With DFT-PBEsol, we obtain for C2GaV3 (P63/mmc) a formation energy of -0.60 eV/atom.
Calculations on OPdTi3 (I4/mcm) with DFT-r2SCAN (remark: the magnetic order is undecided) yield a magnetic moment of 0.26 μB/atom.
Calculations on α-CoV2O6 (C2/m) with r²SCAN+DMFT at 600 K yield a magnetic ions' share of the states at the poorer edge of the gap by DMFT, taken as 0 if there is no gap or a wide band sets it of 4 %.
Calculations on B2C2Mo3Zr (Amm2) with DFT-r2SCAN yield a ratio of the density of states at the Fermi level to its mean on the fuller side of 0.665 and a mean density of states on the fuller side of 0.48 per eV per atom.
Calculations on MnCo (Pm-3m) with the RPA on formation and cohesion (on r²SCAN's orbitals) yield a cohesive energy by the RPA of 3.33 eV per atom.
With DFT-r2SCAN, we obtain for Al3Mn2Si2 (Cm) a magnetic moment of 0.00 μB/atom.
Calculations on double perovskite Ba2MnMoO6 (Fm-3m) with PBEsol+DMFT at 600 K, paramagnetic yield a largest instantaneous local moment along one axis by DMFT of 4.81 μB, a paramagnet's largest lasting local moment along one axis by DMFT of 4.78 μB and a gap of the paramagnet by DMFT of 1.53 eV.
With DFT-r2SCAN, we obtain for zinc-blende ClCu (F-43m) a volume of 19.2 Å³/atom. Experimentally, ClCu (F-43m) has a volume of 19.90 Å³/atom (diffraction).
With DFT-r2SCAN, we obtain for Fe2Si (P-3m1) a largest atomic moment of 2.82 μB, a magnetisation of 0.00 T, a size of the spin polarisation at Fermi level of 0.00 % and a lead of parallel spins over the best other order of -26 meV per magnetic atom.
With DFT-r2SCAN, we obtain for AgAlSe4Zn2 (I-42m) a theoretical band gap of 1.66 eV.
Calculations on LaRh2Ti2 (105) (I4/mmm) with DFT-r2SCAN yield a surface energy of 1.57 J/m2.
Calculations on CoCuGe2Hf2 (Pmc21) (no spin) with DFT-r2SCAN yield a shear modulus of 89.8 GPa and a Young's modulus of 228 GPa.
Calculations on B6TaTi4 (Cmmm) with DFT-r2SCAN yield a formation energy of -0.92 eV/atom.
Calculations on Mg6Ni (101) (P-1) (no spin) with DFT-r2SCAN yield a work function of 3.85 eV.
With r²SCAN+U, we obtain for PbTi2O5 (Pmmn) a formation energy of -2.79 eV/atom.
With DFT-r2SCAN, we obtain for Fe3Sn (Pm-3m) a theoretical band gap of 0.00 eV.
Calculations on B2LaRh2 (Fddd) with DFT-r2SCAN yield a formation energy of -0.76 eV/atom.
Calculations on AuIn2 (Fm-3m) (compare: elements) with DFT-PBEsol yield a volume in PBEsol of 23.30 Å³ per atom and a formation energy in PBEsol of -0.251 eV per atom. Measurements on it find a volume of 22.91 Å³/atom (diffraction) and a formation enthalpy of -18 kcal/mol (298.15 K).
Calculations on the (10-14) surface of YBO3 (R-3c) with DFT-r2SCAN yield a surface energy of 0.92 J/m2.
With DFT-r2SCAN, we obtain for Mg6O8Si (Fm-3m) a magnetic moment of 0.00 μB/atom.
With DFT-r2SCAN, we obtain for BiO4Y (P2/c) a density of 7.61 g/cm³, an energy above competing phases of -7 meV/atom and a cohesive energy of 5.14 eV/atom.
With DFT-r2SCAN, we obtain for Mn3N (P6322) a formation energy of -0.33 eV/atom. As measured, Mn3N (phase not stated) has a formation enthalpy of -31.2 kcal/mol, or -0.338 eV/atom (298 K).
Calculations on IrNaO8S2 (C2/m) with r²SCAN+rVV10 yield a formation energy of -1.42 eV/atom.
With diffusion Monte Carlo on cohesion (with LDA's fixed nodes, against r²SCAN+rVV10), we obtain for cotunnite-type CaH2 (Pnma) a correction by diffusion Monte Carlo to the cohesive energy of -0.13 eV per atom.